DFT results

DFT (PBE) gives crednerite CuMnO₂ (+5.4% shear strain between [001] and [010]) (remark: not the ground state) a density of electronic states g(E) within roughly 0.2 eV on either side of the Fermi level of 0.077 states/eV per atom, a spin polarisation in the vicinity of the Fermi level of 99.54 %, a max. atomic spin moment ms of 3.724 μB, an E(ε) − E(0) of 2.300 meV atom⁻¹ and a shear stress τ of 1.165 GPa. As measured, CuMnO2 (C2/m) has an ordered moment of 3.03 μB (for Mn, roughly, at 4 K, by neutron diffraction, on a powder).